Calculated properties

Formula  Space group  Method  Remark  Result  experimental value
B15U4  Amm2, #38  GGA-PBE  -  largest atomic moment 1.19 μB; magnetisation 0.00 T; size of the spin polarisation at Fermi level 0.0 %  -
BaCrVF7  C2  r²SCAN  -  largest atomic moment 2.47 μB; magnetisation 0.00 T; lead of parallel spins over the best other order -2 meV per magnetic atom  -
F2OTc  Cc, #9  r²SCAN  -  largest atomic moment 1.20 μB; magnetisation 0.00 T; lead of parallel spins over the best other order -340 meV per magnetic atom  -
CoHf5In2  I4/mcm, #140  r²SCAN  -  largest atomic moment 0.04 μB; magnetisation 0.03 T; size of the spin polarisation at Fermi level 20 %  -
CaFeN2  P-1, #2  r²SCAN  -  largest atomic moment 2.81 μB; magnetisation 0.00 T; lead of parallel spins over the best other order -312 meV per magnetic atom  -
Br2ClCrCs  Cc, #9  r2SCAN+rVV10  -  largest atomic moment 3.47 μB; magnetisation 0.00 T; lead of parallel spins over the best other order -13 meV per magnetic atom  -
Co2NiS4V  P-42m, #111  r²SCAN  the magnetic order is undecided  largest atomic moment 1.95 μB; magnetisation 0.40 T; size of the spin polarisation at Fermi level 95 %; lead of parallel spins over the best other order 3 meV per magnetic atom  -
FeZr3  C2/m, #12  r²SCAN  -  largest atomic moment 1.71 μB; magnetisation 0.00 T; size of the spin polarisation at Fermi level 0.0 %; lead of parallel spins over the best other order -18 meV per magnetic atom  -
As2EuNi2  I4/mmm, #139  r²SCAN  -  largest atomic moment 6.74 μB; magnetisation 0.00 T; size of the spin polarisation at Fermi level 0.0 %; lead of parallel spins over the best other order -10 meV per magnetic atom  -
C4GdMo4  I4/m, #87  r²SCAN  -  largest atomic moment 6.95 μB; magnetisation 0.70 T; size of the spin polarisation at Fermi level 1 %; lead of parallel spins over the best other order 1 meV per magnetic atom  -
Cl6FeGa  P2/c, #13  r2SCAN+U  -  largest atomic moment 4.06 μB; magnetisation 0.00 T; lead of parallel spins over the best other order -1 meV per magnetic atom  -
Mg2MnNaO4  P4/mbm, #127  GGA-PBE  -  largest atomic moment 3.15 μB; magnetisation 0.57 T; size of the spin polarisation at Fermi level 99 %; lead of parallel spins over the best other order 19 meV per magnetic atom  -
Rh2CrSb  I4/mmm  r²SCAN  -  largest atomic moment 3.36 μB; magnetisation 0.00 T; size of the spin polarisation at Fermi level 0.0 %; lead of parallel spins over the best other order -185 meV per magnetic atom  -
monoclinic FeHO5S  -  GGA-PBE  -  largest atomic moment 3.72 μB; magnetisation 0.00 T; lead of parallel spins over the best other order -157 meV per magnetic atom  FeHO5S (Pnma): ordered moment = 4.55 μB (for Fe, 4.2 K, neutron powder diffraction)
Cu2FeO3  Cmc21  r²SCAN  -  largest atomic moment 3.48 μB; magnetisation 0.00 T; size of the spin polarisation at Fermi level 0.0 %; lead of parallel spins over the best other order -52 meV per magnetic atom  -
VO(SO4)  P4/n  GGA-PBE  -  largest atomic moment 0.65 μB; magnetisation 0.12 T; lead of parallel spins over the best other order 0.0 meV per magnetic atom  -
NaNiO6Tc2  C2/m, #12  r2SCAN+U  -  largest atomic moment 1.61 μB; magnetisation 0.00 T; lead of parallel spins over the best other order -50 meV per magnetic atom  -
Rb2CuPdCl6  P21  r2SCAN+rVV10  -  largest atomic moment 0.58 μB; magnetisation 0.04 T; lead of parallel spins over the best other order 0.0 meV per magnetic atom  -
F4LiMn  P21/c, #14  GGA-PBE  -  largest atomic moment 3.12 μB; magnetisation 0.00 T; lead of parallel spins over the best other order -6 meV per magnetic atom  -
F6NiZr  Fm-3m, #225  r²SCAN  -  largest atomic moment 1.74 μB; magnetisation 0.00 T; lead of parallel spins over the best other order -3 meV per magnetic atom  -
O12Sr3V2W2  P4/mmm, #123  r2SCAN+U  -  largest atomic moment 1.13 μB; magnetisation 0.04 T; size of the spin polarisation at Fermi level 4 %; lead of parallel spins over the best other order -7 meV per magnetic atom  -
LiCoWCl6  P2  r2SCAN+U  -  largest atomic moment 2.67 μB; magnetisation 0.00 T; lead of parallel spins over the best other order -180 meV per magnetic atom  -
NpIr2Si2  P4/nmm  r²SCAN  -  largest atomic moment 3.58 μB; magnetisation 0.00 T; size of the spin polarisation at Fermi level 0.0 %; lead of parallel spins over the best other order -19 meV per magnetic atom  -
TbMnSi  P4/nmm  r²SCAN  4f moments left out  largest atomic moment 3.60 μB; magnetisation 0.00 T; size of the spin polarisation at Fermi level 0.0 %; lead of parallel spins over the best other order -177 meV per magnetic atom  ordered moment = 8.45 μB (for Tb, 2 K, neutron powder diffraction)